a Pourbaix diagram (r²SCAN, with tabulated energies of ions and oxides) run on Re2B3 in #194, pH: 0 finished: energy above the Pourbaix hull at pH = 0 and E = 0.2 V = 1.77 eV atom⁻¹, proportion of atoms other than O and H forming aqueous or gaseous species at 0.2 V and pH 0 = 60 %, volume of O-bearing solid corrosion products normalized to the volume of material consumed (pH 0, 0.2 V) = 0.0